HfNbTe4 in P-3m1, Bi substituting for Nb, 1 in 4
functional: r²SCAN
remark: doubtful: it includes the strain energy of another functional's geometry
substitutional energy: 1.5 eV

BaN$_{2}$Zr in P4/nmm, (100)-oriented surface, film thickness 8.3 Å
functional: HSE
conduction band minimum below the vacuum level: 1.1 eV

Hf$_{2}$In$_{3}$Zr, (010) thin film, approximately 13 Å in thickness, {110}-oriented in the parent tetragonal frame, tin in place of the outermost indium
functional: rev-vdW-DF2
remark: doubtful
density of states N(E) averaged over approximately E$_{F}$ ± 0.2 eV: 0.651 states/eV per atom

polar orthorhombic O$_{2}$Zr, H on the O site (H$_{\mathrm{O}}$) (4-fold site), 6.25% H doping
functional: HSE
remark: doubtful: a hybrid seldom loses a moment, so this one has probably kept a false state from its start
calculated largest energy gap near the Fermi level: 4.452 eV
calculated HOMO-LUMO energy gap ΔE$_{HL}$: 0.000 eV
total spin magnetic moment of the cell: 0.000 Bohr magnetons
max. atomic spin moment m$_{s}$: 0.000 Bohr magnetons
expt.: O2Zr (phase not stated): band gap = 5.8 eV (gate oxide)

Ni$_{3}$PdPt$_{2}$ in C2, Co on the Ni site (Co$_{\mathrm{Ni}}$) (site 3 of 3), substituted fraction x = 1/18
functional: SevenNet-0 (machine-learned potential)
substitutional energy: 0.1 eV

Fe$_{2}$GeLa$_{2}$Si in P4mm
functional: r²SCAN
density of states N(E) averaged over approximately E$_{F}$ ± 0.4 eV: 0.824 states/eV per atom

As$_{2}$Ga$_{5}$NP$_{2}$ in Imm2, neutral P vacancy (V$_{\mathrm{P}}$), cell size N$_{atoms}$ = 30
functional: r²SCAN
average displacement of first-nearest-neighbor atoms away from the defect site: -0.139 Å
maximum host-atom displacement: 0.581 Å

Mg5Ni in P-62m, Co substituting for Ni, 1 in 6
functional: DFT-LDA
density of states N(E) averaged over approximately E$_{F}$ ± 0.4 eV: 0.506 states/eV per atom
spin polarization around the Fermi energy: -8.83 %
max. atomic spin moment m$_{s}$: 0.577 Bohr magnetons

HfGa2-type Al$_{2}$Ti, (001)-oriented surface, film thickness 12.1 Å
functional: r²SCAN
density of states N(E) averaged over approximately E$_{F}$ ± 0.2 eV: 0.456 states/eV per atom

AsSr$_{2}$ in I4/mmm, Bi on the As site (Bi$_{\mathrm{As}}$), substituted fraction x = 1/10
functional: HSE
calculated HOMO-LUMO energy gap ΔE$_{HL}$: 0.103 eV

CaF$_{8}$LiU in I-4, neutral F vacancy (V$_{\mathrm{F}}$) (3-fold site), 33-site supercell, all Δμ = 0 relative to the elemental phases
functional: SevenNet-0 (machine-learned potential)
formation energy E$_{f}$: 3.4 eV

BaYAgSe3 in Cmcm, (110) surface, 12.1 Å film
functional: GGA-PBEsol
conduction band minimum below the vacuum level: 3.3 eV

ScPd2Ga in P63/mmc, (10-10) surface, 11.1 Å film
functional: HSE
calculated band gap: 0.0 eV

Fe4GaGe3 in R3, neutral B interstitial, 32-atom cell
functional: GGA-PBEsol
density of states N(E) averaged over approximately E$_{F}$ ± 0.4 eV: 0.811 states/eV per atom
spin polarization around the Fermi energy: -44.29 %
total spin magnetic moment of the cell: 17.12 Bohr magnetons
max. atomic spin moment m$_{s}$: 1.607 Bohr magnetons

AsBiK$_{4}$Na$_{2}$ in P-6m2, Se on the As site (Se$_{\mathrm{As}}$), substituted fraction x = 1/4
functional: HSE
max. atomic spin moment m$_{s}$: 0.011 Bohr magnetons

Co$_{2}$Ni$_{5}$Pd$_{5}$ in C2/m, neutral Pd on the Ni site (Pd$_{\mathrm{Ni}}$) (next to 4 Ni and 8 Pd), cell size N$_{atoms}$ = 36
functional: GGA-PBEsol
density of states N(E) averaged over approximately E$_{F}$ ± 0.4 eV: 1.260 states/eV per atom
spin polarization around the Fermi energy: -57.12 %
total spin magnetic moment of the cell: 26.29 Bohr magnetons
max. atomic spin moment m$_{s}$: 1.934 Bohr magnetons

Hf$_{2}$OP$_{3}$Zr$_{2}$ in Cmmm
functional: MACE-MPA-0 (machine-learned potential)
ΔE$_{mix}$ vs. Cmmm Zr$_{4}$P$_{3}$O and Cmmm Hf$_{4}$P$_{3}$O: -17.02 meV/atom

Ca$_{2}$FP in Pmmn, (010)-oriented surface, film thickness 6.4 Å
functional: TASK
conduction band minimum below the vacuum level: 0.9 eV

Ta9V3Nb2 in P1
functional: DFT-LDA
remark: doubtful: it includes the strain energy of another functional's geometry
ΔE$_{mix}$ vs. R-3 Ta$_{6}$Nb and R-3 V$_{6}$Nb: 30.25 meV/atom

S$_{3}$SnZr in Pnma
functional: HISS
calculated smallest direct gap: 1.986 eV
expt.: band gap = 1.21 eV (powder, optical measurement)

AsGa$_{3}$In$_{3}$P$_{5}$ in Pm
functional: r²SCAN
bulk modulus B$_{0}$: 68 GPa

N$_{3}$WY in Pmc2$_{1}$, (010)-oriented surface, film thickness 11.8 Å
functional: DFT-LDA
remark: doubtful: it includes the strain energy of another functional's geometry
surface energy σ: 1.2 J/m^2

AsRb$_{3}$S$_{4}$ in I-43m
functional: GGA-PBEsol
electron band mass: 0.80 m0

Al$_{6}$BP$_{7}$ in R3m, neutral P vacancy (V$_{\mathrm{P}}$) (site 6 of 7), 42-site supercell, all Δμ = 0 relative to the elemental phases
functional: PET-OMat-S (machine-learned potential)
formation energy E$_{f}$: 3.7 eV